cubic TiO₂ (space group #225) by PBEsol (remark: without LO-TO splitting) => top zone-centre optical mode 579 cm⁻¹; vs expt.: TiO2 (P42/mnm): highest zone-centre phonon = 828 cm⁻¹ (300 K, polarised Raman)
orthorhombic Sr₃HfSn₂O₉ (space group #65) by SevenNet-0 (machine-learned potential) => cell volume per atom 14.0 Å³ per atom
rock-salt ScS by PBEsol (remark: without LO-TO splitting) => top zone-centre optical mode 325 cm⁻¹
Bi2Te3, sheet by PBE => lowest zone-center optical phonon frequency (negative if imaginary) 34.02 cm⁻¹
monoclinic Li₂TaNbO₆ (space group #5), (001) in-plane biaxial strain of -0.75% by LDA => a-axis length 4.948 Å, lattice parameter b 9.442 Å, lattice parameter c 4.936 Å, density 5.682 g cm⁻³, mean nearest-neighbour (NN) spacing 1.964 Å, min. Nb–1NN distance 1.936 Å
monoclinic Sc₂GaN₃ (space group #8) by PBEsol => conduction-band effective mass 0.62 m0
hexagonal GaN (space group #194) by LDA => density 7.413 g cm⁻³, mean nearest-neighbour (NN) spacing 2.110 Å, a-axis length 2.944 Å, lattice parameter c 4.997 Å, shortest interatomic distance involving Ga 2.110 Å; vs expt.: GaN (wurtzite, P63mc): density = 6.15 g/cm³
Sb2S3, sheet by HSE03 => calculated Eg 1.65 eV